Simulation summary

r2SCAN+D3(BJ) predicts that orthorhombic titanium trisulfide in Cmcm (+1.5% biaxial strain in the (010) plane, other dimensions held) has a lowest optical phonon at the zone centre (negative if imaginary) of 72.43 cm⁻¹. MACE-MPA-0 (machine-learned potential) predicts that Pd2Al in I4/mmm (remark: without LO-TO splitting) has a top optical phonon of 255 cm⁻¹. hybrid DFT (HSE06) gives 15R-zinc sulphide a calculated band gap of 3.45 eV. Measurements on ZnS (phase not stated) find a band gap of 3.67 eV (direct). DFT (r2SCAN) predicts that ScAlPAs in P3m1 has a hole mass (harmonic mean over directions) of 0.425 m_e. rMS-RPBEl gives rhombohedral SrAg2Au in R3m a volume of 25.3 Å³ per atom. DFT (r2SCAN) gives rhombohedral CdBe3SeTe3 in R3m (at 2 GPa) (remark: without LO-TO splitting) a top optical phonon of 544 cm⁻¹. DFT (r2SCAN) gives TaB in Cmcm (+1.6% biaxial strain in the (001) plane) a volume of 11.5 Å³ per atom. Experimentally, unstrained TaB (Cmcm) has a volume of 11.21 Å³/atom (diffraction). DFT (PBEsol) gives CuAsS in P-3m1 (-1.6% biaxial strain in the (10-10) plane) a density of states within about 0.2 eV of the Fermi level of 0.258 states/eV per atom, an energy relative to the unstrained cell of 3.005 meV/atom and a mean in-plane stress, positive in tension of -1.841 GPa.